First-principles data

Compound, Symmetry, System, measured, Functional, Remark, E_f [eV per atom]
monoclinic Ta3V2S8, C2/m, -, -, r2SCAN, -, -1.18
AgSbS2, Pnma, -, "AgSbS2 (phase not stated): formation enthalpy = -103 kJ/mol (298 K, EMF)", PBEsol, -, -0.21
MgCuAs, P3m1, -, -, AM05, doubtful: it includes the strain energy of another functional's geometry, -0.25
monoclinic PoHgSe2, C2/m, "isolated sheet, 1 layer thick", -, r2SCAN+D3(BJ), -, 0.02
triclinic Mg2Hg4Se5S, P1, -, -, HSE06, -, -0.66
rhombohedral Ga7Te10, R32, -, "formation enthalpy = -958 kJ/mol, or -0.584 eV per atom (relying on a tabulated enthalpy of Ga₂Te₃, at 298 K, by the electromotive force method)", PET-OMat-S (machine-learned potential), -, -0.34
tetragonal CsAgCdTe2, I-4m2, -, -, PET-OMAD-S (machine-learned potential), -, -0.57
monoclinic ordered PtS0.75Se1.25, Pm, "isolated sheet, 1 layer thick", -, r2SCAN+D3(BJ), -, -0.37
Mg5ZnGe3O12, P1, -, -, PBEsol+D3(BJ), doubtful: it includes the strain energy of another functional's geometry, -2.19
IrAl3, P63/mmc, -, -, PBEsol, -, -0.65
Sc2Pt2In, P4/mbm, -, -, PBEsol, -, -1.05
rhombohedral Sc4Ag2InAl, R-3m, -, -, HSE06, doubtful: it includes the strain energy of another functional's geometry, -0.43